First-principles data

[DFT-PBE] WC-type molybdenum mononitride (space group P-6m2): average volume per atom = 10.2 Å3/atom [measured: MoN (P63mc): volume = 10.01 Å³/atom (diffraction)]
[vdW-DF-cx] orthorhombic MoWO6 (space group Cmm2) (remark: doubtful): electron effective mass = 0.41 m_e
[PBEsol+U] rhombohedral manganese metagermanate (MnGeO3) (space group R3c), at p = 5 GPa (remark: not the ground state): maximum local spin moment = 4.626 μ_B [measured: MnGeO3 (orthopyroxene (enstatite type), Pbca) at ambient pressure: ordered moment = 4.37 μB (for Mn, 1.1 K, first Mn sublattice, neutron diffraction)]
[DFT (LDA)] trigonal germanium nitride (Ge3N4) (space group P31c), biaxial ε∥ = -1%, (0001) plane: mh* (harmonic average over directions) = 1.426 m_e
[DFT-PBEsol] CdZnO2 (space group P3m1), -0.75% biaxial strain in the (0001) plane: lowest zone-center optical phonon frequency (negative if imaginary) = 61.73 cm-1
[RPBE] rhombohedral ZnCdMg2Se4 (space group R-3m): K0 = 60 GPa
[DFT-PBE] tetragonal AlPt (space group P4/mmm): electronic DOS in a window of about ±0.4 eV centered on the Fermi energy = 0.342 states/eV per atom
[DFT (LDA)] trigonal BeCd2Se3 (space group P3m1): average volume per atom = 23.3 Å3/atom
[PBE+D3(BJ)] trigonal WNbS3Se (space group P3m1), biaxial ε∥ = -0.8%, (0001) plane: cell parameter a = 3.229 Å, unit-cell parameter c = 12.14 Å, volumetric mass density = 6.846 g/cm3, mean NN distance = 2.451 Å, distance from sulfur to the closest atom in its first coordination shell = 2.411 Å, longest S–neighbour distance in the first coordination sphere = 2.451 Å
[DFT-PBEsol] SnMoS4 (space group Imma), at 1 GPa: average volume per atom = 21.2 Å3/atom
[DFT-r2SCAN] monoclinic ZrHfN (space group Pm), biaxial ε∥ = +1.5%, (001) plane: longest Hf–neighbour distance in the first coordination sphere = 2.263 Å, strain component in the direction normal to (001) = -2.767 %
[PBE+D3] rhombohedral HgPbSe2 (space group R3m): mh* (harmonic average over directions) = 0.467 m_e, Hill shear modulus = 4.18 GPa, isotropic Young's modulus in the Voigt–Reuss–Hill (VRH) scheme = 11.88 GPa, C11 = 46.70 GPa, C12 = 27.70 GPa
[DFT-PBE] trigonal ZnCdMgS3 (space group P3m1): Debye temperature derived from elastic moduli = 286.1 K
[MACE-MPA-0+D3(BJ) (machine-learned potential)] monoclinic Al3GaN4 (space group Pm), biaxial ε∥ = -1%, (010) plane: strain energy = 2.305 meV per atom, average in-plane stress (σxx + σyy)/2 (tensile > 0) = -3.430 GPa
[DFT-PBE] R-phase bismuth ferrite, biaxial ε∥ = -1.5%, (0001) plane: mh* (harmonic average over directions) = 2.681 m_e, maximum local spin moment = 3.684 μ_B, strain energy = 5.444 meV per atom, average in-plane stress (σxx + σyy)/2 (tensile > 0) = -4.360 GPa [measured: unstrained BiFeO3 (perovskite, R3c): ordered moment = 3.7 μB (for Fe, neutron diffraction)]
[PET-MAD-S 1.6+D3(BJ) (machine-learned potential)] monoclinic BiSb3SeTe5 (space group Cm), biaxial ε∥ = -1%, (001) plane: strain energy = 1.303 meV per atom, average in-plane stress (σxx + σyy)/2 (tensile > 0) = -0.663 GPa